Simulation summary

At the WC level, a sheet of PbCdBr4 shows a mean electron effective mass of 0.54 m_e.

At the LDA level, Ni3Cu2Al5 (P4/mmm) (remark: doubtful: the k-mesh, or the interpolation on it, may be too coarse) shows a density of states within about 0.2 eV of the Fermi level of 0.272 states/eV per atom.

In experiments on TaC (Fm-3m), the formation enthalpy is -142.7 kJ/mol (cubic, 298 K). According to r2SCAN, rock-salt tantalum monocarbide (remark: doubtful: it includes the strain energy of another functional's geometry) has a formation energy of -0.7 eV/atom.

According to PBE, GaAlPSb (P3m1, #156) has a formation energy of -0.3 eV/atom.

At the BLYP level, Mn2SeTe (P-6m2, #187) (biaxially strained by +0.5% in the (11-20) plane) shows a net magnetic moment of 0.0 μB/atom.

At the MACE-MPA-0 (machine-learned potential) level, HfGeSi2O8 (P3m1, #156) (remark: without LO-TO splitting) shows a highest zone-center phonon frequency of 1106 cm-1.

According to PBEsol, the platinum palladium silicide PtPdSi (F-43m, #216) (remark: doubtful: it includes the strain energy of another functional's geometry) has a formation energy of -0.7 eV/atom.

At the PBE level, the zinc indium tin oxide ZnIn2SnO6 (P-6m2, #187) shows a volume of 13 Å³/atom.

According to PBE, the Fe-Co compound Fe13Co3 (P4/mmm, #123) has a density of states within about 0.4 eV of the Fermi level of 0.709 states/eV per atom, a spin polarisation near the Fermi level of 0.83 % and a largest spin moment on one atom of 2.531 μB.

At the PBEsol level, the Cu-Sn compound CuSn4 (Ccce, #68) (biaxially strained by +1.5% in the (010) plane) shows a lattice constant a of 6.383 Å and a lattice constant c of 6.374 Å.

At the MACE-MPA-0 (machine-learned potential) level, MgInGaO4 (Imma) shows a formation energy of -2.1 eV/atom.

In the lab, unstrained NiSi (Pnma) shows a volume of 12.10 Å³/atom (diffraction). At the MS2 level, nickel monosilicide (Pmmn, #59) ([001] axis strained uniaxially by -3%) shows a volume of 11 Å³/atom.

At the PET-OMat-S (machine-learned potential) level, the Ni-Cu-Al compound NiCuAl2 (R3m, #160) (remark: without LO-TO splitting) shows a highest zone-center phonon frequency of 371 cm-1.

At the vdW-DF-C09 level, the Li-Ag-In compound Li2AgIn (F-43m, #216) shows a lowest optical phonon at the zone centre (negative if imaginary) of 131.3 cm⁻¹.

In experiments on PdTe2 (P-3m1), the volume is 23.90 Å³/atom (113 K, diffraction). According to rSCAN, PdTe2 (P-3m1) has a volume of 25 Å³/atom.

At the PBEsol level, the europium cadmium zinc phosphide EuCdZnP2 (P3m1, #156) (biaxially strained by -1.5% in the (11-20) plane) shows a largest spin moment on one atom of 6.546 μB, an energy relative to the unstrained cell of 4.029 meV/atom and a mean in-plane stress, positive in tension of -2.043 GPa.